First-principles data

At the GGA-PBEsol level, monoclinic ordered K₁.₅Rb₀.₅GeAs₂ (Cm, monoclinic) shows a cell volume per atom of 31 Å^3/atom.
According to r2SCAN+SOC, orthorhombic Cs₄PdPtH₄ (Cmmm, orthorhombic) has a cell volume per atom of 27 Å^3/atom.
At the SevenNet-l3i5 (machine-learned potential) level, rhombohedral ordered Mg₀.₅Zn₀.₅Se₀.₅Te₀.₅ (R3m, rhombohedral) shows a cell volume per atom of 28 Å^3/atom.
At the r²SCAN level, tetragonal Li₂ScBS₄ (I4̄, tetragonal) shows a cell volume per atom of 19 Å^3/atom.
At the r²SCAN level, Mg2SiO4 (P-3m1) (+1.2% uniaxial strain along [11-20]) shows a cell volume per atom of 10 Å^3/atom. Experiment gives unstrained Mg2SiO4 (Pnma) a volume of 10.34 Å³/atom (diffraction).
At the r²SCAN level, cubic LaPdSb (F4̄3m, cubic) shows a cell volume per atom of 27 Å^3/atom.
According to GGA-PBEsol, monoclinic PbCd₄Te₂Se₃ (Cm, monoclinic) has a cell volume per atom of 32 Å^3/atom.
According to SCAN+rVV10, rhombohedral AuSn₂Sb (R3̄m, rhombohedral) (+3% biaxial strain in the (0001) plane) has a cell volume per atom of 25 Å^3/atom.
At the r²SCAN level, tetragonal ordered Ba₀.₅Ca₀.₅NiSi (P4mm, tetragonal) shows a cell volume per atom of 23 Å^3/atom.
According to r²SCAN, orthorhombic SnCSi (Imm2, orthorhombic) has a cell volume per atom of 17 Å^3/atom.
According to MS-B86bl, GaP (P-6m2) has a cell volume per atom of 17 Å^3/atom. Experimentally, GaP (F-43m) has a volume of 20.24 Å³/atom (diffraction).
At the GGA-PBEsol level, monoclinic Ga₂B₂AsBi₃ (C2, monoclinic) shows a cell volume per atom of 23 Å^3/atom.
At the r²SCAN level, orthorhombic Si₄C₃Ge (Pmm2, orthorhombic) (-1% biaxial strain in the (001) plane) shows a cell volume per atom of 12 Å^3/atom.
At the optB88-vdW level, trigonal TaMo₃Se₇Te (P3m1, trigonal) (at 1.5 GPa) shows a cell volume per atom of 22 Å^3/atom.
According to PET-OMat-S (machine-learned potential), tetragonal CaAuGaAl₂ (I4mm, tetragonal) has a cell volume per atom of 20 Å^3/atom.
At the r²SCAN level, trigonal TiNb₄CN₄ (P3m1, trigonal) shows a cell volume per atom of 11 Å^3/atom.